First-principles data

| Crystal | Symmetry | System | Method | Remark | Result | experiment |
|---|---|---|---|---|---|---|
| Ga5AlP3As3 | Pm | +2.4% biaxial strain in the (010) plane | GFN1-xTB (tight binding) | - | volume 23.7 Å³/atom | - |
| TlSbZr$_{2}$O$_{6}$ | Amm2, No. 38 | on the lattice of TlSbTi2O6 | PBEsol | - | electron effective mass 0.35 m_e | - |
| YGdTe$_{2}$ | P-6m2, No. 187 | - | SevenNet-l3i5 (machine-learned potential) | - | volume 30.2 Å³/atom | - |
| GaRhLi$_{2}$ | F-43m, No. 216 | -1.5% biaxial strain in the (001) plane | PBEsol | doubtful | energy relative to the unstrained cell 2.080 meV/atom | - |
| ordered Zr$_{0.5}$Ti$_{0.5}$O$_{2}$ | Cmmm, No. 65 | -1.6% biaxial strain in the (100) plane | PET-OMAD-S (machine-learned potential) | without LO-TO splitting | highest zone-center phonon 802 cm-1 | unstrained Zr0.5Ti0.5O2 (zirconium titanate, Zr/Ti disordered, Pbcn): highest zone-centre phonon = 790 cm⁻¹ (powder, Raman spectroscopy) |
| GaYN$_{2}$ | R-3m, No. 166 | - | PET-OMAD-S+D3(BJ) (machine-learned potential) | - | formation energy -1.07 eV/atom | - |
| ordered ZrS$_{1.4}$Se$_{0.6}$ | P3m1, No. 156 | - | PBE+D3(BJ) | - | volume 22.5 Å³/atom | - |
| TaSbO$_{5}$ | Pm, No. 6 | +1.2% uniaxial strain along [010] | PBE | - | lowest optical phonon at the zone centre (negative if imaginary) -50.36 cm⁻¹; mean electronic relative permittivity 4.871; long-wavelength refractive index (mean over directions) 2.207 | - |
| AgYTe$_{2}$ | P-42$_{1}$m, No. 113 | +2% uniaxial strain along [110] | PBEsol | - | lowest optical phonon at the zone centre (negative if imaginary) 41.04 cm⁻¹ | - |
| PrKH$_{2}$ | P-3m1, No. 164 | at 1.5 GPa | PBEsol | - | density of states within about 0.2 eV of the Fermi level 1.897 states/eV per atom; mean Fermi velocity 0.972 10⁵ m/s; spin polarisation near the Fermi level 74.03 %; largest spin moment on one atom 2.048 μB | - |
| cubic perovskite BaLiH$_{3}$ | - | - | SevenNet-0 (machine-learned potential) | without LO-TO splitting | highest zone-center phonon 1057 cm-1 | - |
| rock-salt LaS | - | - | PBEsol | - | volume 24.4 Å³/atom | volume = 25.08 Å³/atom (diffraction) |
| Al$_{5}$LiS$_{8}$ | F-43m, No. 216 | - | PBE | - | static dielectric constant 11.2 | - |
| Al$_{3}$LuO$_{6}$ | R3, No. 146 | +1.5% biaxial strain in the (11-20) plane | PBE | - | electron effective mass 0.36 m_e | - |
| zinc-blende CdS | - | - | LDA | - | Poisson's ratio (Hill average) 0.377; longitudinal speed of sound in a polycrystal 4.311 km/s; transverse speed of sound in a polycrystal 1.918 km/s; elastic Debye temperature 223.2 K | CdS (P63mc): Poisson's ratio = 0.364 (isotropic average of measured elastic constants), longitudinal speed of sound = 4.25 km/s (single crystal, low temperature, resonant Brillouin scattering), transverse speed of sound = 1.76 km/s; CdS (wurtzite, P63mc): Debye temperature = 220 K |
| fluorite-type SnO$_{2}$ | - | - | LDA | - | volume 10.7 Å³/atom | SnO2 (P42/mnm): volume = 11.92 Å³/atom (diffraction) |
| CdGe$_{3}$Cu$_{2}$O$_{6}$ | P4mm, No. 99 | - | LDA | doubtful: it includes the strain energy of another functional's geometry | formation energy -0.95 eV/atom | - |
| Li2HgSiTe4 | I-42m | - | r2SCAN | - | elastic constant C33 36.46 GPa; elastic constant C44 12.60 GPa; Poisson's ratio (Hill average) 0.316; longitudinal speed of sound in a polycrystal 2.984 km/s; transverse speed of sound in a polycrystal 1.548 km/s; elastic Debye temperature 164.9 K | - |
| SnCa | Cmcm, No. 63 | -2% uniaxial strain along [001] | WC | - | calculated band gap 0.00 eV | - |
| Ir$_{2}$ThSi$_{2}$ | P4/nmm, No. 129 | +3% biaxial strain in the (001) plane, other dimensions held | SevenNet-0 (machine-learned potential) | without LO-TO splitting | highest zone-center phonon 334 cm-1 | - |
| PbLi$_{2}$O$_{2}$ | C2/c, No. 15 | - | revPBE | doubtful: it includes the strain energy of another functional's geometry | formation energy -1.35 eV/atom | - |
| Al$_{2}$CuCo | P4/mmm, No. 123 | - | PBE | - | lowest optical phonon at the zone centre (negative if imaginary) 148.4 cm⁻¹ | - |
| CoIn2Ni | P4/mmm | - | PBE | - | formation energy 0.02 eV/atom | - |
| Ti$_{2}$PbSrO$_{6}$ | P4/mmm, No. 123 | -2.4% biaxial strain in the (001) plane | PBE | doubtful | hole mass (harmonic mean over directions) 0.785 m_e | - |
| Ba1 Ca1 O6 Ti2 | I-42m, #121 | - | rigid-ion Morse (force field) | doubtful | shear modulus (Hill average) 95.36 GPa; Young's modulus (Hill average) 240.7 GPa; Poisson's ratio (Hill average) 0.262; longitudinal speed of sound in a polycrystal 7.656 km/s; transverse speed of sound in a polycrystal 4.349 km/s; elastic Debye temperature 626.0 K | - |
| MoCr$_{4}$CAs$_{4}$ | P3m1, No. 156 | - | revPBE | - | density of states within about 0.2 eV of the Fermi level 0.677 states/eV per atom | - |
| VTiHfN$_{3}$ | P-3m1, No. 164 | P-3m1 order with 0% unlike pairs | PET-MAD-S 1.6 (machine-learned potential) | - | energy relative to the P3m1 order 13.92 meV/atom | - |
| FeOCl-type TiNBr | - | -1.5% uniaxial strain along [001] | MACE-MPA-0+D3(BJ) (machine-learned potential) | - | volume 17.8 Å³/atom | unstrained TiNBr (Pmmn): volume = 18.26 Å³/atom (diffraction) |
| CsPbI2Br perovskite | P4/mmm | - | PBEsol | - | density 4.843 g/cm³; mean distance to the nearest neighbour 3.287 Å; lattice constant a 6.278 Å; lattice constant c 5.862 Å; shortest distance from Pb to another atom 2.931 Å | - |
| HfTi4N5 | I4/m | - | GFN1-xTB (tight binding) | - | volume 9.3 Å³/atom | - |
| ordered Mg$_{0.75}$Zn$_{0.25}$Te | P-43m, No. 215 | -2% biaxial strain in the (111) plane | PBE | - | hole mass (harmonic mean over directions) 0.349 m_e; energy relative to the unstrained cell 5.796 meV/atom; mean in-plane stress, positive in tension -1.411 GPa | - |
| wurtzite InSb | P63mc | - | LDA | - | volume 33.7 Å³/atom | InSb (F-43m): volume = 34.12 Å³/atom (diffraction) |